DFT results

At the PET-OMAD-S (machine-learned potential) level, ordered PdGe₀.₄Si₀.₆ (space group P4/mmm, no. 123) (remark: without LO-TO splitting) shows a highest-frequency Γ mode without LO–TO splitting of 312 cm^-1. According to HISS, B2 PdAl (space group Pm3̄m, no. 221) (+2.4% equibiaxial strain in (001)) (remark: doubtful: the k-mesh, or the interpolation on it, may be too coarse; without LO-TO splitting) has a highest-frequency Γ mode without LO–TO splitting of 220 cm^-1. According to DFT (LDA), Mg2SiSn (space group I4/mmm) (remark: without LO-TO splitting) has a highest-frequency Γ mode without LO–TO splitting of 239 cm^-1. According to DFT-PBEsol, HfRuCoAl (space group F4̄3m, no. 216) (remark: without LO-TO splitting) has a highest-frequency Γ mode without LO–TO splitting of 301 cm^-1. At the DFT-HSE06 level, ordered Mo₁.₅W₀.₅N (space group Pmm2, no. 25) (uniaxial strain ε = +2% along [001]) (remark: without LO-TO splitting) shows a highest-frequency Γ mode without LO–TO splitting of 598 cm^-1. According to DFT-HSE06, SnSi7 (space group Cm) (+1.6% biaxial strain in the (001) plane, other dimensions held) (remark: without LO-TO splitting) has a highest-frequency Γ mode without LO–TO splitting of 498 cm^-1. At the optB88-vdW level, magnesium peroxide (space group Pa3̄, no. 205) (-1.5% equibiaxial strain in (001)) (remark: without LO-TO splitting) shows a highest-frequency Γ mode without LO–TO splitting of 863 cm^-1. According to PET-OMAD-S (machine-learned potential), rock-salt indium nitride (space group Fm3̄m, no. 225) (uniaxially strained by +1% along [111], zero transverse strain) (remark: without LO-TO splitting) has a highest-frequency Γ mode without LO–TO splitting of 284 cm^-1. As measured, InN (F-43m) has a highest zone-centre phonon of 457 cm⁻¹ (film, Raman scattering). According to MACE-MPA-0 (machine-learned potential), TiAl3-type VPd₃ (+2% equibiaxial strain in (001)) (remark: without LO-TO splitting) has a highest-frequency Γ mode without LO–TO splitting of 188 cm^-1. At the HSE12s level, V₃Ag (space group Cmmm, no. 65) (remark: doubtful: it relaxed to a cell whose proportions differ from the given one's by over 8%; without LO-TO splitting) shows a highest-frequency Γ mode without LO–TO splitting of 265 cm^-1. According to PET-MAD-S 1.6 (machine-learned potential), WMo₂Al (space group Ama2, no. 40) (remark: without LO-TO splitting) has a highest-frequency Γ mode without LO–TO splitting of 350 cm^-1. At the DFT-r2SCAN level, CsLiTeO4 (space group F-43m) (remark: without LO-TO splitting) shows a highest-frequency Γ mode without LO–TO splitting of 861 cm^-1. At the DFT-r2SCAN level, MgInAlTe₄ (space group I4̄, no. 82) (uniaxial strain ε = -1% along [100]) (remark: without LO-TO splitting) shows a highest-frequency Γ mode without LO–TO splitting of 320 cm^-1. According to DFT-HSE06, CuNbO₃ (space group C2/m, no. 12) (-2% equibiaxial strain in (001)) (remark: without LO-TO splitting) has a highest-frequency Γ mode without LO–TO splitting of 928 cm^-1. At the DFT-r2SCAN level, quaternary Heusler CrFeCoGa (space group F-43m) (remark: doubtful: the cells may be in different spin or electronic states, so their differences needn't come from the stated change; without LO-TO splitting) shows a highest-frequency Γ mode without LO–TO splitting of 265 cm^-1. At the DFT-HSE06 level, SrYPtGa (space group Amm2, no. 38) (remark: without LO-TO splitting) shows a highest-frequency Γ mode without LO–TO splitting of 169 cm^-1.